rutile CoF2: calculated and measured properties

Longitudinal speed of sound: calculated: DFT-PBEsol 5.639 km/s; SevenNet-l3i5 (machine-learned potential) 5.381 km/s; r2SCAN+U 5.86 km/s; DFT-r2SCAN 6.012 km/s; DFT-PBE 5.733 km/s; PET-OMat-S (machine-learned potential) 5.724 km/s | expt.: 5.916 km/s (rutile, 298 K, isotropic Hill average from single-crystal elastic constants, ultrasonic pulse)
Volume: calculated: RPBE 12.65 Å³/atom; SevenNet-l3i5 (machine-learned potential) 12.15 Å³/atom; PBE0 11.79 Å³/atom; PW91 11.95 Å³/atom; AM05 11.39 Å³/atom; DFT-HSE06 11.8 Å³/atom; BEEF-vdW 12.43 Å³/atom; revTPSS 11.77 Å³/atom; DFT-r2SCAN 11.54 Å³/atom; DFT-PBEsol 11.34 Å³/atom; vdW-DF-cx 11.54 Å³/atom; r2SCAN+D4 11.48 Å³/atom; MS2 11.66 Å³/atom; DFT-PBE 12.02 Å³/atom | expt.: 11.69 Å³/atom (diffraction)
Static dielectric constant: calculated: r2SCAN+U and HSE06 5.8 | expt.: 5.79 (rutile, single crystal, in the basal plane, 300 K, infrared reflectivity); 4.91 (rutile, single crystal, along c, 300 K, infrared reflectivity)
Bulk modulus: calculated: DFT-HSE06 108 GPa; PBE0 109 GPa; optB86b-vdW 111 GPa; PBEsol, Reuss's bound at 300 K, on the crystal relaxed again in that 110 GPa; rVV10 111 GPa; RPA, on the r2SCAN+U structure 113 GPa; DFT-PBEsol 117.8 GPa; r2SCAN+U 116 GPa; CHGNet 0.3.0 (machine-learned potential) 79.2 GPa; PET-OMat, Reuss's bound at 300 K, on a structure that the potential relaxed and DFT didn't 90.8 GPa; DFT-r2SCAN 119 GPa; r2SCAN+D4 121 GPa; LAK 117 GPa; DFT-PBE 103.5 GPa | expt.: 110.41 GPa (rutile, 298 K, adiabatic, Hill average from single-crystal elastic constants, ultrasonic pulse); 102 GPa; 108.7 GPa
Debye temperature: calculated: SevenNet-l3i5 (machine-learned potential) 351.8 K; PET-OMat-S (machine-learned potential) 416.1 K; DFT-PBEsol 324.2 K; DFT-r2SCAN 415.1 K; DFT-PBE 396.7 K; r2SCAN+U 386 K | expt.: 428.1 K (rutile, 298 K, from elastic constants, from Hill average sound velocities at room temperature, resonance); 428 K (from elastic constants); 422.5 K (rutile, 298 K, from elastic constants, from Hill average sound velocities at room temperature, ultrasonic pulse)
Lattice constant c: calculated: DFT-HSE06 3.187 Å; DFT (LDA) 2.789 Å; DFT-PBEsol 3.184 Å; BEEF-vdW 3.246 Å; RPBE 3.251 Å; r2SCAN0 3.168 Å; optB88-vdW 3.209 Å; PBE0 3.185 Å; LAK 3.222 Å; revTPSS 3.197 Å; vdW-DF-cx 3.207 Å; r2SCANh 3.178 Å; r2SCAN+rVV10 3.181 Å; DFT-r2SCAN 3.186 Å | expt.: 3.18 Å (rutile); 3.177 Å (rutile); 3.182 Å (diffraction); 3.18 Å (diffraction)
Lattice constant a: calculated: DFT-PBEsol 4.622 Å; PBE0 4.712 Å; DFT-r2SCAN 4.663 Å; LAK 4.697 Å; MS2 4.679 Å; r2SCAN+D4 4.652 Å; DFT-HSE06 4.714 Å; DFT (LDA) 4.773 Å; rev-vdW-DF2 4.68 Å; rVV10 4.705 Å; RPBE 4.832 Å; DFT-PBE 4.736 Å; revPBE 4.809 Å; PBE+U 4.779 Å | expt.: 4.69 Å (rutile, 300 K, quoted from earlier structural studies); 4.7 Å (rutile); 4.696 Å (293 K, diffraction)
Poisson's ratio: calculated: B3LYP 0.353; revPBE 0.383; rev-vdW-DF2 0.363; vdW-DF2 0.351; r2SCAN+D4 0.369; r2SCAN+U 0.376; r2SCAN0 0.377; DFT-PBE 0.356; DFT-PBEsol 0.36; PET-OMat-S (machine-learned potential) 0.334; DFT-HSE06 0.37; optB88-vdW 0.369; PBE0 0.371; DFT-r2SCAN 0.362 | expt.: 0.347 (rutile, 298 K, Hill average from single-crystal elastic constants, ultrasonic pulse)
Formation energy: calculated: r2SCAN+D4 -2.251 eV/atom; DFT-PBE -1.725 eV/atom; BEEF-vdW, with its ensemble's spread -1.91 eV/atom; vdW-DF3-opt2 -1.795 eV/atom; PBE0 -2.535 eV/atom; rev-vdW-DF2 -1.775 eV/atom; rVV10 -1.905 eV/atom; DFT-r2SCAN -2.245 eV/atom; DFT-PBEsol -1.626 eV/atom; BLYP -1.901 eV/atom; r2SCAN-L -2.024 eV/atom; DFT-HSE06 -2.524 eV/atom; DFT (LDA) -1.738 eV/atom; revPBE -1.655 eV/atom | expt.: -671.5 kJ/mol, or -2.32 eV/atom (formation enthalpy, 298.15 K)
Shear modulus: calculated: LAK 38.5 GPa; DFT-HSE06 30.8 GPa; DFT-PBEsol 33.24 GPa; r2SCAN+D4 34.6 GPa; BEEF-vdW 31.3 GPa; vdW-DF3-opt2 34.3 GPa; DFT-PBE 32.89 GPa; B3LYP 34.4 GPa; PBE+U 29 GPa; BLYP 32.1 GPa; PBE0 30.7 GPa; rev-vdW-DF2 33 GPa; DFT-r2SCAN 36 GPa; PET-OMat-S (machine-learned potential) 36.27 GPa | expt.: 39.22 GPa (rutile, 298 K, Hill average from single-crystal elastic constants, resonance); 37.71 GPa (rutile, 298 K, Hill average from single-crystal elastic constants, ultrasonic pulse); 39.2 GPa (single crystal, Voigt-Reuss-Hill average of measured single-crystal constants)